Simulation summary

Experimentally, unstrained CdCl2 (R-3m) has a band gap of 6.4 eV (single crystal, near-normal-incidence reflectance). We ran GW (G0W0@PBE) on rhombohedral CdCl2 (R-3m, rhombohedral) ((0001) in-plane biaxial strain of +1.5%) and found that its calculated E_gap is 5.27 eV.
Experimentally, RuSi (P213) has a band gap of 0.31 eV (activated resistivity). We ran HSE on B20 RuSi and found that its calculated E_gap is 0.75 eV.
Experiment gives Ti0.5Hf0.5O2 (orthorhombic, Pbcn) an optical gap of 3.42 eV (film, annealed, indirect allowed transition, XPS Hf:Ti 0.38:0.62, optical absorption). We ran B3PW91 on orthorhombic ordered Ti0.5Hf0.5O2 (Cmmm, orthorhombic) and found that its calculated E_gap is 3.87 eV.
We ran GGA-PBEsol on monoclinic Ru3PdGe2Si2 (Pm, monoclinic) (lattice parameters set to PdNi3Ge2Si2 values) and found that its calculated E_gap is 0.00 eV.